Simulation summary

When a freestanding sheet of GeBi₂S₂Te₂ is calculated with HSE06@PBE, the computed band-gap energy is 0.58 eV.
When rock-salt gallium telluride is calculated with LDA, the computed band-gap energy is 0.00 eV. Experimentally, GaTe (C2/m) has a band gap of 1.69 eV.
We ran PBE0 on triclinic Al₇P₄As₂Sb (#1) (in the Ga₇P₄As₂Sb lattice) and found that its computed band-gap energy is 1.99 eV.
We ran r²SCAN on rhombohedral germanium monosulfide (#160) (biaxial ε_∥ = -0.75%, (0001) plane) (remark: doubtful: it relaxed to a cell whose proportions differ from the given one's by over 8%) and found that its computed band-gap energy is 0.33 eV. When unstrained GeS (Pnma) is measured, the band gap is 1.6 eV.
We ran PBE+D3(BJ) on GaAlO3 (R3c) and found that its computed band-gap energy is 3.80 eV. In the lab, GaAlO3 (alloy, R-3c) shows a band gap of 6.45 eV (film, XPS energy-loss onset).
When monoclinic WMoN (#10) (+4.5% shear, axes [010] and [100]) is calculated with r²SCAN, the computed band-gap energy is 0.00 eV.
When a freestanding sheet of titanium trichloride is calculated with HSE06, the computed band-gap energy is 2.64 eV.
When BN (F-43m) (-2.4% uniaxial strain along [110]) is calculated with GW (G0W0@PBE), the computed band-gap energy is 5.89 eV. Measurements on unstrained BN (cubic (zincblende), F-43m) find a band gap of 6.0 eV (indirect).
We ran PBE0+D3(BJ)-ATM on tetragonal KMgScN₂ (#115) (+0.8% uniaxial strain parallel to [001]) and found that its computed band-gap energy is 3.17 eV.
When θ-Al2O3 (C2/m) (+1.5% shear strain between [010] and [100]) is calculated with HSE06@PBE, the computed band-gap energy is 6.66 eV. Measurements on unstrained Al2O3 (θ, C2/m) find a band gap of 7.4 eV.
We ran PW91 on cubic mercury telluride (#216) and found that its computed band-gap energy is 0.00 eV. As measured, it has a band gap of 0.0 eV (300 K).
When cubic cesium hexafluoroaluminate (#225) (+1% uniaxial strain parallel to [111]) is calculated with HSE06, the computed band-gap energy is 8.71 eV.
When trigonal CdMg₂O₃ (#156) is calculated with PBE0@PBE, the computed band-gap energy is 3.08 eV.
When tetragonal In₂AlSb₃ (#119) (in the Ga₂AlSb₃ lattice) is calculated with HSE06@PBE, the computed band-gap energy is 1.47 eV.
We ran PBE0 on hexagonal ordered Ge₀.₅Si₀.₅O₂ (#187) and found that its computed band-gap energy is 7.00 eV.
We ran HSE06@PBE on rock-salt magnesium telluride (initialized in the P3221 phase) and found that its computed band-gap energy is 1.06 eV. Experimentally, MgTe (F-43m) has a band gap of 3.6 eV.
We ran PBEsol on monoclinic Co₂NiSi₆ (#15) and found that its computed band-gap energy is 0.00 eV.
We ran HSEsol on In3AlP2As2 (Cm) and found that its computed band-gap energy is 1.03 eV.
We ran WC on cubic nickel(II) sulfide (#225) and found that its computed band-gap energy is 0.00 eV. Measurements on NiS (hexagonal NiAs-type, low-temperature phase, P63/mmc) find a band gap of 0.15 eV (single crystal, optical reflectivity).
We ran MS2 on rhombohedral HfMoFe₂Sb₂ (#160) and found that its computed band-gap energy is 0.60 eV.
When hexagonal germanium carbide (#194) is calculated with LDA, the computed band-gap energy is 1.03 eV.
When hexagonal YAsSe₂Te₂ (#187) (in the YTaSe₂Te₂ lattice) is calculated with r2SCAN+SOC, the computed band-gap energy is 0.00 eV.
When orthorhombic ordered Hf₀.₇₅Ti₀.₂₅O₂ (#21) (biaxial ε_∥ = +2%, (001) plane) is calculated with r2SCAN+rVV10, the computed band-gap energy is 3.40 eV.
We ran HSE06 on rhombohedral ordered PbSe₀.₂Te₀.₈ (#166) and found that its computed band-gap energy is 0.99 eV.
When orthorhombic FeNiB (#46) (+2.4% uniaxial strain parallel to [010]) is calculated with LDA, the computed band-gap energy is 0.00 eV.
We ran HSE06 on Ba2SnTiO6 (Amm2) (+1% biaxial strain in the (001) plane) and found that its computed band-gap energy is 3.57 eV.
We ran LDA on orthorhombic Ta₃As₅ (#47) and found that its computed band-gap energy is 0.00 eV.
We ran vdW-DF on orthorhombic HfZr₂TiSe₈ (#38) and found that its computed band-gap energy is 0.39 eV.
When trigonal Sn₅SiC₆ (#157) is calculated with PBEsol, the computed band-gap energy is 1.50 eV.
We ran rSCAN on hexagonal ZrMoP (#189) and found that its computed band-gap energy is 0.00 eV.
We ran vdW-DF-C09 on tetragonal TaVSe₅ (#107) (under 4 GPa) (remark: doubtful: it relaxed to a cell whose proportions differ from the given one's by over 8%) and found that its computed band-gap energy is 0.00 eV.
When monoclinic LaScBr₄Cl₂ (#6) is calculated with HSEsol, the computed band-gap energy is 3.57 eV.